| compound | space group | system | theory | remark | result | experiment |
|---|---|---|---|---|---|---|
| BeGeN2 | Pna21, orthorhombic | - | DFT (r2SCAN) | - | density 4.96 g/cm³; energy above competing phases -161 meV/atom; cohesive energy 5.08 eV/atom | - |
| rock-salt SnS | Fm-3m | - | hybrid DFT (HSE06) | without spin-orbit coupling | calculated band gap 0.00 eV | SnS (Pnma): band gap = 1.01 eV (powder, diffuse reflectance spectroscopy) |
| wurtzite BP | P63mc | - | Boltzmann equation in the hybrid HSE06 | - | share of the lattice thermal conductivity that is tunnelling between modes at 300 K by the Boltzmann equation in HSE06 0.01 %; ratio of the best direction's lattice thermal conductivity to the worst's at 300 K by the Boltzmann equation in HSE06 1.24; lattice thermal conductivity in its worst direction at 300 K by the Boltzmann equation in HSE06 408.09 W/(m K); mean width of the phonons, as a share of their frequency, at 300 K by the Boltzmann equation in HSE06 0.14 %; mean lattice thermal conductivity at 300 K by the Boltzmann equation in HSE06 472.43 W/(m K); mean lattice thermal conductivity in HSE06 at 300 K in grains of 20 nm 31.6 W/(m K) | BP (zincblende, F-43m): thermal conductivity = 4.6 W/(cm K) |
| sinoite (Si2ON2) | - | (010)-oriented surface | r²SCAN+rVV10 | - | surface energy 2.42 J/m² | - |